Computed values

Within PET-MAD-S 1.6 (machine-learned potential), AuCuGe₂ [P3̄m1] (+1% biaxial strain in the (10-10) plane) is found to have a volume of 17.4 Å³/atom. Within PET-OMAD-S (machine-learned potential), ordered AlAs₀.₂₅Sb₀.₇₅ [Amm2] is found to have a volume of 27.5 Å³/atom. AgCoO₂ [P4/mmm] was studied in SCAN (remark: not the ground state), where its density of states within about 0.2 eV of the Fermi level equals 0.372 states/eV per atom, its mean Fermi velocity equals 5.022 10⁵ m/s, its spin polarisation near the Fermi level equals -22.49 % and its largest spin moment on one atom equals 2.693 μB. In2GaAlO6 [Cm] (+2.25% shear strain between [001] and [010]) was studied in MACE-MPA-0 (machine-learned potential), where its energy relative to the unstrained cell equals 0.311 meV/atom and its shear stress equals 0.367 GPa. Within Stillinger-Weber (force field), ordered Cd₀.₅Zn₀.₅S₀.₅Se₀.₅ [P3m1] is found to have a shear modulus (Hill average) of 37.62 GPa, a Young's modulus (Hill average) of 95.21 GPa, an elastic constant C11 of 118.9 GPa, an elastic constant C12 of 41.91 GPa, an elastic constant C13 of 39.79 GPa and an elastic constant C33 of 128.6 GPa. Within DFT-HSE06, SrPbAsI [Pmm2] (at 2 GPa) is found to have a theoretical band gap of 0.65 eV. Within PBE+D3(BJ), ScVAs2Br2 [Pm] (+1.5% uniaxial strain along [010]) is found to have a longest distance from Sc to its first shell of neighbours of 2.704 Å. ordered In₀.₈Al₀.₂P [Imm2] (-0.8% biaxial strain in the (100) plane) was studied in DFT-PBE, where its theoretical band gap equals 0.92 eV. Measurements on In0.8Al0.2P (P63mc) find a band gap of 1.8 eV (nanostructure, 300 K, broad cathodoluminescence peak assigned to the shell). In₃Ag₅O₄ [C2/m] (at 2 GPa) was studied in DFT-PBE, where its density of states within about 0.4 eV of the Fermi level equals 0.225 states/eV per atom. Within PET-OMat-S+D3(BJ) (machine-learned potential), β-CuCl (+2% uniaxial strain along [1-100], other dimensions held) (remark: without LO-TO splitting) is found to have a highest zone-center phonon of 266 cm-1. In experiments on unstrained CuCl (F-43m), the highest zone-centre phonon is 166 cm⁻¹ (4.2 K, inelastic neutron scattering). Within DFT-PBEsol, CsNaSe [F-43m] is found to have a volume of 38.7 Å³/atom. Experiment gives CsNaSe (P4/nmm) a volume of 33.56 Å³/atom (diffraction). Within DFT-PBEsol, In₃P₂As [Imm2] is found to have a transverse speed of sound in a polycrystal of 2.446 km/s and an elastic Debye temperature of 273.4 K. Within PBEsol+D3, In₄AlNP₄ [R3m] (remark: doubtful: it includes the strain energy of another functional's geometry) is found to have a formation energy of -0.12 eV/atom. Within DFT-PBE, Lu₃Co₃Ga₈ [Immm] is found to have a volume of 16.8 Å³/atom. Within r²SCAN+rVV10, SrGeCO [P3m1] is found to have a volume of 18.9 Å³/atom. Within DFT-r2SCAN, FeCo2NiB4 [Pm] is found to have a volume of 7.7 Å³/atom. Within DFT-r2SCAN, ZrGeSi₂O₈ [P3m1] is found to have an electron effective mass of 0.71 m_e. Mo3Co3Ge2Si [P-6] was studied in DFT (LDA), where its density of states within about 0.2 eV of the Fermi level equals 1.281 states/eV per atom. Within DFT-PBEsol, In₂AlP₂As [P3m1] is found to have a hole mass (harmonic mean over directions) of 0.143 m_e. GeC [Cm] was studied in LAK (remark: doubtful: it includes the strain energy of another functional's geometry), where its formation energy equals 0.91 eV/atom. CdPd6Au [P4/mmm] was studied in SevenNet-0 (machine-learned potential), where its formation energy equals -0.14 eV/atom. SnO₂ [P6₂22] was studied in mBJ, where its theoretical smallest direct gap equals 4.186 eV. When SnO2 (P42/mnm) is measured, the band gap is 3.64 eV. Sr₆N₂BiSb [Fm3̄m] was studied in DFT-r2SCAN, where its theoretical band gap equals 0.56 eV. ordered CdS₀.₇₅Se₀.₂₅ [Amm2] (+1.5% uniaxial strain along [010]) was studied in DFT-HSE06, where its theoretical smallest direct gap equals 1.772 eV. Within SevenNet-0 (machine-learned potential), Pb₂ZrSnO₆ [Pmm2] is found to have a formation energy of -1.94 eV/atom. Within DFT-r2SCAN, ordered In₀.₅Ga₀.₅AlO₃ [R3] (+1% uniaxial strain along [0001]) is found to have an energy relative to the unstrained cell of 0.942 meV/atom and a uniaxial stress, positive in tension of 3.093 GPa. Within DFT-PBE, Sr₂TiSnO₆ [Fm3̄m] is found to have a theoretical band gap of 3.05 eV. Within SevenNet-l3i5 (machine-learned potential), FeCoPdCu [Pmmm] (remark: doubtful: it relaxed to a cell whose proportions differ from the given one's by over 8%) is found to have a volume of 12.7 Å³/atom. GeSi₅C₆ [P3m1] was studied in DFT-PBEsol (remark: doubtful: it includes the strain energy of another functional's geometry), where its formation energy equals -0.15 eV/atom. Mo₂NbN₃ [P3̄m1] was studied in rSCAN, where its density of states within about 0.2 eV of the Fermi level equals 0.569 states/eV per atom. tetragonal BaTiO₃ [P4mm] (-3.6% biaxial strain in the (001) plane) was studied in RPBE, where its volume equals 14.5 Å³/atom. Experiment gives unstrained BaTiO3 (P4mm) a volume of 12.86 Å³/atom (diffraction). Within mBJ, anti-PbCl2-type Rb₂S is found to have an electron effective mass of 0.42 m_e.